Calculated properties

CuAu-ordered AlCuS$_2$, P = 9 GPa by GGA-PBEsol (remark: without LO-TO splitting) -> ω$_{max}$(Γ) 491 1/cm; vs lab value: AlCuS2 (I-42d) at ambient pressure: highest zone-centre phonon = 446 cm⁻¹ (single crystal, 300 K, Raman scattering)
Li$_2$PRbSe$_4$ [I$\bar{4}$2m] by GGA-PBEsol -> θ$_D$ from the mean sound velocity 208.7 K
orthorhombic Ba$_2$Zn$_4$Al$_2$SiGe [Amm2], -0.75% uniaxial deformation along [001] by HSE -> average DOS within approximately ±0.2 eV of the Fermi level 0.301 states/eV per atom
cubic diamond (C), (110) in-plane biaxial strain of +3%, no out-of-plane cell relaxation by HSE06+BSE -> BSE refractive index at 589 nm 2.540; vs lab value: unstrained C (diamond, Fd-3m): refractive index = 2.42 (average index)
Hf$_2$S$_3$Se$_5$Zr$_2$ [P3m1], +1.5% biaxial strain parallel to (0001) by TASK -> calculated E$_{gap}$ 1.28 eV
PdZr$_8$ [I4/mmm], keeping the Ta$_8$Pd lattice by r²SCAN -> minimum optical phonon frequency ω$_{min}$ at the Γ point (imaginary modes negative) 13.83 1/cm
Ge$_3$RhSr [I4mm], P = 2.5 GPa by r²SCAN+SOC -> mean atomic volume 19.6 A^3/atom
Er2PdAg [P4/mmm] by MACE-MPA-0 (machine-learned potential) -> Hill shear modulus 31.09 GPa, isotropic Young's modulus in the Voigt–Reuss–Hill (VRH) scheme 81.74 GPa, C$_{11}$ 108.9 GPa, C$_{12}$ 56.13 GPa, C$_{13}$ 54.35 GPa, C$_{33}$ 113.7 GPa
Al$_2$IrRh [Fm$\bar{3}$m] by optB88-vdW -> average DOS within approximately ±0.2 eV of the Fermi level 0.370 states/eV per atom, average Fermi velocity 4.288 10⁵ m/s
BeHgS$_4$Zn$_2$ [R3m], ε_[1$\bar{1}$00] = +0.75%, uniaxial by PET-OMAD-S+D3(BJ) (machine-learned potential) -> mean atomic volume 18.7 A^3/atom
Cs2K2OAt2 [I4/mmm] by HSE -> B$_0$ 10 GPa
OTa$_6$ [C2/m], +1.2% biaxial strain parallel to (001) by HSE -> mean atomic volume 16.4 A^3/atom